Calculated properties

* HoPrH₂Br₄ in P6̄m2: r2SCAN+rVV10 shifted to the HSE06 gap refractive index at 589 nm (E ⊥ c) 2.18, index of refraction along c at a wavelength of 589 nm 2.08
* AlPbIO₆ in P312: r2SCAN shifted to the HSE06 gap refractive index at 589 nm (E ⊥ c) 2.01, index of refraction along c at a wavelength of 589 nm 2.04
* CuZn₂P₂O₈ in P1̄: r2SCAN shifted to the HSE06 gap index of refraction at 589 nm for light polarized 19° from the c-axis 1.67, principal refractive index at 589 nm (24° from b) 1.76, n(589 nm) at 38° from the a axis 1.80
* SnGeF₆ in C2/m: r2SCAN shifted to the HSE06 gap index of refraction at 589 nm for light polarized 27° from the c-axis 1.67, refractive index n along [010] at λ = 589 nm 1.69, n(589 nm) at 46° from the a axis 1.71
* Li2PaSe3 in Immm: r2SCAN shifted to the HSE06 gap refractive index for 589 nm light polarised parallel to the a-axis 2.62, refractive index n along [010] at λ = 589 nm 2.63, index of refraction along c at a wavelength of 589 nm 2.48
* BiZnSr₂As in Cmc2₁: r2SCAN+rVV10 shifted to the HSE06 gap refractive index for 589 nm light polarised parallel to the a-axis 4.11, refractive index n along [010] at λ = 589 nm 3.83, index of refraction along c at a wavelength of 589 nm 3.96
* VZrCa₂O₆ in P2₁/c: r2SCAN+U shifted to the HSE06 gap n(589 nm) at 23° from the a axis 2.21, index of refraction at 589 nm for light polarized 11° from the c-axis 2.27, refractive index n along [010] at λ = 589 nm 2.28
* nickel arsenate in Cmce: r2SCAN+U shifted to the HSE06 gap refractive index for 589 nm light polarised parallel to the a-axis 1.98, refractive index n along [010] at λ = 589 nm 1.95, index of refraction along c at a wavelength of 589 nm 1.98
* SrZnPoO in P63mc: r2SCAN shifted to the HSE06 gap with spin–orbit coupling refractive index at 589 nm (E ⊥ c) 2.82, index of refraction along c at a wavelength of 589 nm 2.54
* FeCsF₄ in Pmma: r2SCAN+U shifted to the HSE06 gap refractive index for 589 nm light polarised parallel to the a-axis 1.57, refractive index n along [010] at λ = 589 nm 1.57, index of refraction along c at a wavelength of 589 nm 1.60
* LiBaAlBi2 in I-4m2: r2SCAN+rVV10 shifted to the HSE06 gap refractive index at 589 nm (E ⊥ c) 4.05, index of refraction along c at a wavelength of 589 nm 4.19
* Ge2P2S6 in Pc: r2SCAN+rVV10 shifted to the HSE06 gap index of refraction at 589 nm for light polarized 52° from the c-axis 2.72, refractive index n along [010] at λ = 589 nm 2.75, n(589 nm) at 19° from the a axis 2.88
* chromium(III) sulfide in P2₁/m: r2SCAN shifted to the HSE06 gap n(589 nm) at 26° from the a axis 3.67, refractive index n along [010] at λ = 589 nm 3.86, index of refraction at 589 nm for light polarized 39° from the c-axis 4.12
* BaCo₂P₂O₈ in P2₁/c: r2SCAN+U shifted to the HSE06 gap n(589 nm) at 32° from the a axis 1.65, index of refraction at 589 nm for light polarized 29° from the c-axis 1.67, refractive index n along [010] at λ = 589 nm 1.67
* C₂₄H₂₆Co in P1̄: r2SCAN+rVV10 shifted to the HSE06 gap principal refractive index at 589 nm (52° from b) 1.75, index of refraction at 589 nm for light polarized 38° from the c-axis 1.86, principal refractive index at 589 nm (49° from b) 2.07
* Cs2LiTi3F12 in R-3m: r2SCAN+U shifted to the HSE06 gap refractive index at 589 nm (E ⊥ c) 1.50, index of refraction along c at a wavelength of 589 nm 1.55
* InYSeS in P6̄m2: r2SCAN+rVV10 shifted to the HSE06 gap refractive index at 589 nm (E ⊥ c) 3.13, index of refraction along c at a wavelength of 589 nm 3.30
* ScBiSr₂O₆ in P2₁/c: r2SCAN shifted to the HSE06 gap index of refraction at 589 nm for light polarized 23° from the c-axis 2.07, refractive index n along [010] at λ = 589 nm 2.08, n(589 nm) at 12° from the a axis 2.08
* jervisite (ScNaSi₂O₆): r2SCAN shifted to the HSE06 gap index of refraction along c at a wavelength of 589 nm 1.67, refractive index n along [010] at λ = 589 nm 1.69, index of refraction for 589 nm light polarized perpendicular to the bc-plane 1.69; vs measured: refractive index = 1.683 (at 589 nm, least principal value, optical measurement)
* MnAgRbCl₆ in C2: r2SCAN+U+rVV10 shifted to the HSE06 gap n(589 nm) at 19° from the a axis 1.49, index of refraction at 589 nm for light polarized 25° from the c-axis 2.05, refractive index n along [010] at λ = 589 nm 2.13
* CoBaN₃ in C2/m: r2SCAN shifted to the HSE06 gap refractive index n along [010] at λ = 589 nm 2.14, n(589 nm) at 22° from the a axis 3.08, index of refraction at 589 nm for light polarized 33° from the c-axis 3.76
* Ru₂MnRbO₈ in P1̄: r2SCAN shifted to the HSE06 gap index of refraction at 589 nm for light polarized 48° from the c-axis 2.82, principal refractive index at 589 nm (32° from b) 3.45, n(589 nm) at 45° from the a axis 5.07
* YbCs₂IBrCl₂ in I4mm: r2SCAN+rVV10 shifted to the HSE06 gap refractive index at 589 nm (E ⊥ c) 1.73, index of refraction along c at a wavelength of 589 nm 1.74
* Bi₂CaSe₄ in Cmcm: r2SCAN+rVV10 shifted to the HSE06 gap refractive index for 589 nm light polarised parallel to the a-axis 5.61, refractive index n along [010] at λ = 589 nm 4.83, index of refraction along c at a wavelength of 589 nm 4.50
* WVCa₂O₆ in P2₁/c: r2SCAN+U shifted to the HSE06 gap refractive index n along [010] at λ = 589 nm 2.04, n(589 nm) at 5° from the a axis 1.97, n (λ = 589 nm, E nearly ⊥ ab) 3.53
* Pb₄TlSb₃O₁₃ in R3m: r2SCAN shifted to the HSE06 gap refractive index at 589 nm (E ⊥ c) 2.33, index of refraction along c at a wavelength of 589 nm 2.32
* Rb₃PuAs₂O₈ in C2/m: r2SCAN shifted to the HSE06 gap n (λ = 589 nm, E nearly ⊥ ab) 1.68, n(589 nm, E nearly ⊥ ac) 1.68, n(589 nm) at 4° from the a axis 1.70
* CuCaAsO₄ in Imma: r2SCAN shifted to the HSE06 gap refractive index for 589 nm light polarised parallel to the a-axis 2.05, refractive index n along [010] at λ = 589 nm 1.99, index of refraction along c at a wavelength of 589 nm 1.90
* RbSmC₂O₆ in C2/c: r2SCAN shifted to the HSE06 gap index of refraction at 589 nm for light polarized 21° from the c-axis 1.58, refractive index n along [010] at λ = 589 nm 1.69, n(589 nm) at 43° from the a axis 1.70
* Tl₃CmS₃ in P2₁/m: r2SCAN+rVV10 shifted to the HSE06 gap index of refraction at 589 nm for light polarized 41° from the c-axis 3.13, refractive index n along [010] at λ = 589 nm 3.15, n(589 nm) at 48° from the a axis 3.28
* (C6H4O2)(C6I2F4) in P-1: r2SCAN+rVV10 shifted to the HSE06 gap principal refractive index at 589 nm (46° from b) 1.81, n(589 nm) at 30° from the a axis 1.82, index of refraction at 589 nm for light polarized 37° from the c-axis 2.95
* C₉H₁₃ClO₄ in P2₁: r2SCAN+rVV10 shifted to the HSE06 gap refractive index n along [010] at λ = 589 nm 1.57, n(589 nm) at 20° from the a axis 1.58, index of refraction at 589 nm for light polarized 24° from the c-axis 1.76